Computed values

Within GGA-PBEsol, a neutral Sr vacancy defect in cubic SrF2 in Fm-3m (F-rich environment, 24 atoms per supercell) is found to have a formation energy of 2.1 eV. A neutral N vacancy (next to 4 Nb and 2 Ta) in TaNb3N4 in P-6m2 (24-atom cell, from the pure elements) was studied in GGA-PBE (remark: doubtful: it includes the strain energy of another functional's geometry), where its formation energy equals 4.4 eV. A neutral O vacancy defect (site 1 of 3) in ordered Mg0.8Cd0.2O in R-3m (cell size N_atoms = 40) was studied in GGA-PBE, where its mean outward shift of the defect site's first shell of neighbours equals 0.030 Å and its largest shift of a host atom equals 0.031 Å. Within GGA-PBEsol, YInGaAlN4 in Cm is found to have a volume of 14 Å³/atom. Ta2O5 in Cmmm was studied in HSE06@PBE, where its theoretical band gap equals 4.0 eV. As measured, Ta2O5 (phase not stated) has a band gap of 4.0 eV (n-type). Within HSE06@PBE, a (001)-oriented surface of KNaSe in Pnma (t_film = 8.8 Å) is found to have an ionization potential of 4.0 eV. ScInO3 in R3c was studied in GGA-PBEsol, where its shear modulus (Hill average) equals 70.43 GPa, its Young's modulus (Hill average) equals 186.3 GPa, its elastic constant C11 equals 294.1 GPa, its elastic constant C12 equals 153.9 GPa, its elastic constant C13 equals 119.0 GPa and its elastic constant C33 equals 228.9 GPa. Within GGA-PBE, a (11-20)-oriented surface of ε-Hf3N2 (t_film = 8.0 Å) is found to have a surface energy of 2.4 J/m2. CoNiTi2O6 in R3 was studied in r2SCAN+rVV10 (remark: not the ground state), where its largest spin moment on one atom equals 2.515 μB. A (010)-oriented surface of LiB2C4 in Amm2 (t_film = 7.9 Å) was studied in RPBE (remark: doubtful: it includes the strain energy of another functional's geometry), where its surface energy equals 3.4 J/m2. RhPt in R-3m was studied in r²SCAN, where its volume equals 15 Å³/atom. A (110)-oriented surface of zinc-blende CdTe in F-43m (t_film = 13.8 Å) was studied in revTPSS, where its ionization potential equals 5.3 eV. When the (110) surface of CdTe (F-43m) is measured, the ionisation energy is 5.78 eV ((110) face). Within GGA-PBE, luzonite AlGa3As4 in P-43m is found to have a bulk modulus of 63 GPa. BaSrTi2O6 in Fm-3m was studied in LDA, where its volume equals 12 Å³/atom. A (110)-oriented surface of InLiO in P4/mmm (t_film = 10.4 Å) was studied in LDA, where its density of states within about 0.2 eV of the Fermi level equals 0.151 states/eV per atom. A two-dimensional structure of ZrTe2 in P-3m1 (layer count 1) was studied in WC, where its work function equals 4.9 eV.